| Formula | Symmetry | System | Theory | Remark | Result | experimental value |
|---|---|---|---|---|---|---|
| Ti2NbN3 | P-3m1 | -1% biaxial strain in the (0001) plane | DFT (PBE) | - | strain normal to the (0001) plane 0.893 % | - |
| bismuth sesquioxide | Fd-3m | - | DFT (LDA) | - | Poisson's ratio (Hill average) 0.321 | - |
| cubic tungstia | - | +2.4% biaxial strain in the (001) plane | DFT (r2SCAN) | - | volume 14 Å³ per atom | unstrained WO3 (P21/c): volume 13.24 Å³/atom (diffraction) |
| Si9Ge3N16 | P1 | -1.5% biaxial strain in the (100) plane | DFT (PBE) | - | lattice constant a 5.792 Å; lattice constant b 7.805 Å; lattice constant c 7.825 Å; density 3.762 g/cm³; mean distance to the nearest neighbour 1.742 Å; shortest distance from N to its first shell of neighbours 1.714 Å | - |
| Rb3TaO8 | I-42m | +2.4% uniaxial strain along [100] | DFT (LDA) | - | volume 15 Å³ per atom | unstrained Rb3TaO8 (I-42m): volume 16.76 Å³/atom (diffraction) |
| bismuth antimonate | P2_1/c | - | DFT (PBEsol) | - | volume 15 Å³ per atom | BiSbO4 (C2/c): volume 12.86 Å³/atom (293 K, diffraction) |
| ZrNb3O8 | Pm | on the lattice of ZrTi3O8 | DFT (PBEsol) | - | density of states within about 0.4 eV of the Fermi level 0.342 states/eV per atom | - |
| niobium monophosphide | I4_1md | - | optB88-vdW | without LO-TO splitting | highest zone-center phonon 378 cm⁻¹ | highest zone-centre phonon 389.2 cm⁻¹ (non-centrosymmetric body-centred tetragonal (NbAs type), single crystal, 300 K, polarized micro-Raman) |
| MnMo3P4 | P-6m2 | - | DFT (PBEsol) | - | magnetic moment 0.1 μB per atom | - |
| Mg3Hg3S5Se | P3m1 | on the lattice of Mg3Pb3S5Se | DFT (PBEsol) | - | mean distance to the nearest neighbour 2.744 Å; mean distance from the Hg site to its 6 nearest neighbours 2.850 Å | - |
| Hg5Se2Te3 | C2 | -1.5% biaxial strain in the (001) plane | Stillinger-Weber (force field) | - | energy relative to the unstrained cell 2.759 meV/atom; mean in-plane stress, positive in tension -0.937 GPa | - |
| CsW2N6 | Fd-3m | at 7.5 GPa | DFT (PBE) | - | volume 16 Å³ per atom | - |